{"compound": "Cu2SrSnSe4", "space_group": "I-42m", "method": "PBEsol", "volume per atom [A^3/atom]": 24.2}
{"compound": "triclinic C23H11F5O2S2", "space_group": "#2", "observed": "volume = 11.21 Å³/atom (293 K, diffraction)", "method": "rVV10", "volume per atom [A^3/atom]": 10.5}
{"compound": "BaNb7O9", "space_group": "P4/mmm", "observed": "volume = 12.86 Å³/atom (diffraction)", "method": "HSE06", "volume per atom [A^3/atom]": 12.7}
{"compound": "trigonal Ga5Al3TeSe7", "space_group": "#156", "system": "(0001) plane strained biaxially by -0.75%", "method": "PET-OMat-S+D3(BJ) (machine-learned potential)", "volume per atom [A^3/atom]": 24.9}
{"compound": "rhombohedral Sn3Ge12Si", "space_group": "#160", "system": "(0001) plane strained biaxially by -1.6%", "method": "HSE06", "volume per atom [A^3/atom]": 24.3}
{"compound": "tetragonal CuSnBi", "space_group": "#107", "method": "LDA", "volume per atom [A^3/atom]": 22.0}
{"compound": "Ca4Ni4Si3Ge", "space_group": "R3", "method": "MACE-MPA-0 (machine-learned potential)", "volume per atom [A^3/atom]": 19.7}
{"compound": "orthorhombic MoMn2AlB4", "space_group": "#47", "method": "r2SCAN", "volume per atom [A^3/atom]": 9.3}
{"compound": "monoclinic CaMg3Hf4Co6", "space_group": "#6", "method": "vdW-DF2", "volume per atom [A^3/atom]": 17.7}
{"compound": "rhombohedral CSi5", "space_group": "#155", "system": "(0001) plane strained biaxially by +0.5%", "method": "r2SCAN", "volume per atom [A^3/atom]": 16.4}
{"compound": "monoclinic bismuth(III) selenide (Bi2Se3)", "space_group": "#12", "system": "under an applied pressure of 1 GPa", "observed": "Bi2Se3 (R-3m) at ambient pressure: volume = 28.38 Å³/atom (diffraction)", "method": "rev-vdW-DF2", "volume per atom [A^3/atom]": 27.4}
{"compound": "Cu2HgPbSe2Te2", "space_group": "C2", "system": "-3% uniaxial strain along [001]", "method": "r2SCAN", "volume per atom [A^3/atom]": 28.1}